Calculated properties

With HSE06+D3, we obtain for TlSe in I4/mcm a net moment of 0.00 μB per atom. Calculations on LiTlSb in F-43m with r²SCAN yield a share of sunlight that a flat surface absorbs of 27 %, a plasmonic quality −ε1/ε2 at 300 nm of 1.34, a reflectance at 300 nm of 63 % and a transmittance of daylight through a film 10 nm thick of 25 %. With r2SCAN+rVV10, we obtain for Sn in Fm-3m a net moment of 0.00 μB per atom. With r2SCAN+rVV10, we obtain for TlGeH in P-3m1 a net moment of 0.00 μB per atom. Calculations on CdTc2O6S2 in P-3m1 with r²SCAN yield a theoretical Kane energy of the transition across the least direct gap of 0.00 eV. Calculations on Na8Pd3As in R-3m with r2SCAN, from the optical spectrum yield a plasma energy of the free electrons of 3.17 eV. With r²SCAN, we obtain for Ca3N2 in C2/m a net moment of 0.00 μB per atom. Calculations on Zr2SnO5 in P21/c with r²SCAN yield an energy of formation of -3.09 eV per atom. Calculations on Hf2Ni3Ge4 in Cmce with r²SCAN yield a net moment of 0.00 μB per atom. As measured, AgCuS (room-temperature orthorhombic (beta), Cmc21) has a band gap of 0.9 eV (optical diffuse reflectance). Calculations on copper silver sulfide in Cmcm with HSE06 yield a theoretical band gap of 1.03 eV. With r2SCAN+D4, we obtain for P2S2BrCl in Pmn2_1 a theoretical least direct gap of 2.72 eV. Calculations on Ga3AsS3 in Pc with r²SCAN yield a density-of-states mass of the electrons of 0.18 mₑ, an electron mass in the lightest direction of 0.15 mₑ, an electron mass in the heaviest direction of 0.27 mₑ, an electrons' distance to the next band at their edge of 0.24 eV, a density-of-states mass of the holes of 2.06 mₑ and a hole mass in the lightest direction of 0.57 mₑ.